Simulation summary

When BHfN2Cl (I-4m2) is calculated with PET-MAD-S 1.6 (machine-learned potential) (remark: without LO-TO splitting), the highest-frequency Γ mode without LO–TO splitting is 1707 cm-1.

When bcc lanthanum metal is calculated with DFT-PBE, the average volume per atom is 37.7 A^3/atom. When La (Fm-3m) is measured, the volume is 37.30 Å³/atom (diffraction).